With HSE06, we obtain for monoclinic RbAg$_{3}$Te$_{2}$ in C2/m, No. 12 a computed minimum direct band gap of 1.00 eV and a computed fundamental gap including spin–orbit effects of 0.85 eV.

Calculations on BaCaO2 in I41/amd with HSE06 yield a computed minimum direct band gap of 3.89 eV.

Calculations on rhombohedral CdIn$_{4}$P$_{4}$S in R3m, No. 160 with HSE06 yield a computed minimum direct band gap of 1.25 eV, a computed fundamental gap including spin–orbit effects of 1.21 eV, a mass per unit volume of 4.70 g/cm3 and an energy relative to competing phases of 10 meV atom⁻¹.

Calculations on La2SiO4(CN2) in P21/c with HSE06 yield a computed minimum direct band gap of 5.63 eV.

With HSE06, we obtain for orthorhombic SrSnO$_{2}$ in Pmmn, No. 59 a computed minimum direct band gap of 1.89 eV and a computed fundamental gap including spin–orbit effects of 1.79 eV.

With HSE06, we obtain for M-fergusonite LuNbO$_{4}$ a computed minimum direct band gap of 5.42 eV, a computed fundamental gap including spin–orbit effects of 5.30 eV, a mass per unit volume of 7.73 g/cm3 and an energy relative to competing phases of -90 meV atom⁻¹.

Calculations on monoclinic YCuTe$_{2}$ in P2/m, No. 10 with HSE06 yield a computed minimum direct band gap of 1.16 eV and a computed fundamental gap including spin–orbit effects of 0.43 eV. Measurements on YCuTe2 (low-temperature trigonal, P-3m1) find a band gap of 0.6 eV (ceramic).

With r2SCAN+U, we obtain for cubic Mg$_{6}$NiO$_{8}$ in Fm-3m, No. 225 a computed minimum direct band gap of 2.42 eV.

With HSE06, we obtain for orthorhombic GeS in Cmcm, No. 63 a computed minimum direct band gap of 0.71 eV and a computed fundamental gap including spin–orbit effects of 0.60 eV. In experiments on GeS (Pnma), the smallest direct gap is 1.6 eV (single crystal, room-temperature absorption) and the band gap is 1.8 eV (300 K).

With HSE06, we obtain for monoclinic Ca$_{2}$Mg(BO$_{3}$)$_{2}$ in C2/m, No. 12 a computed minimum direct band gap of 6.27 eV, a mass per unit volume of 3.23 g/cm3 and an energy relative to competing phases of 16 meV atom⁻¹.

With r2SCAN+D4, we obtain for SbTeI in P3m1 a computed minimum direct band gap of 1.09 eV.

Calculations on Si3As4 in I-42m with HSE06 yield a computed minimum direct band gap of 1.13 eV and a computed fundamental gap including spin–orbit effects of 0.54 eV.

With HSE06, we obtain for pyrophanite (MnTiO$_{3}$) in R-3, No. 148 a computed minimum direct band gap of 3.48 eV.

Calculations on rhombohedral Ca$_{3}$GeN$_{3}$ in R-3, No. 148 with r2SCANh yield a computed minimum direct band gap of 1.65 eV, a computed fundamental gap including spin–orbit effects of 1.26 eV, a mass per unit volume of 3.47 g/cm3 and an energy relative to competing phases of -5 meV atom⁻¹.

Calculations on monoclinic KGeTaO$_{5}$ in C2/c, No. 15 with HSE06 yield a computed minimum direct band gap of 5.14 eV, a mass per unit volume of 5.61 g/cm3 and an energy relative to competing phases of 33 meV atom⁻¹.

Calculations on hexagonal ordered GaSe$_{0.75}$S$_{0.25}$ in P6$_{3}$mc, No. 186 with HSE06 yield a computed minimum direct band gap of 1.99 eV and a computed fundamental gap including spin–orbit effects of 1.95 eV.